Simulation summary

crystal; symmetry; functional; remark; result; measured
monoclinic Bi₇O₅F₁₁; No. 5; PBE+D3; -; formation energy -2.09 eV/atom; -
monoclinic Ba₆BiB₃S₁₂; No. 14; DFT-PBEsol; -; formation energy -1.46 eV/atom; -
Cu₂MnAl Heusler alloy; No. 225; DFT-PBE; -; net magnetic moment 0.88 μB/atom; saturation moment per atom 0.9 μB
monoclinic KZn₄(BO₃)₃; No. 13; DFT (r2SCAN); -; calculated least direct gap 3.45 eV; -
α-AgGaO2; R-3m; vdW-DF3-opt2; -; "lattice constant a 3.007 Å; lattice constant c 18.659 Å"; a = 2.989, c = 18.523 Å (3-layer polytype, powder XRD)
LaCoGe3; I4mm; MS2; -; "lattice constant a 4.306 Å; lattice constant c 9.740 Å"; a = 4.35, c = 9.868 Å (diffraction)
tetragonal lead fluorobromide; No. 129; rVV10; -; volume 22.9 Å³/atom; volume 22.10 Å³/atom (diffraction)
O'3-sodium nickel oxide; -; DFT (r2SCAN); -; spin moment of Ni 0.83 μB; ordered moment 1 μB (monoclinic Jahn-Teller distorted layered structure, powder, for Ni, neutron diffraction)
stibnite antimony sulfide; No. 62; r²SCAN+D3; the highest of several in any direction; LO phonon at Γ 347 cm⁻¹; -
Hf2SnC MAX phase; P63/mmc; revPBE; -; bulk modulus 132 GPa; bulk modulus 169 GPa (MAX phase)
α-rhodium(III) oxide; -; rVV10; -; "lattice constant a 5.233 Å; lattice constant c 14.042 Å"; a = 5.11, c = 13.82 Å (corundum type)
cubic cesium tellurium iodide; No. 225; r²SCAN+D3; -; calculated band gap 1.52 eV; optical gap 1.59 eV (approximate, UV-visible diffuse reflectance)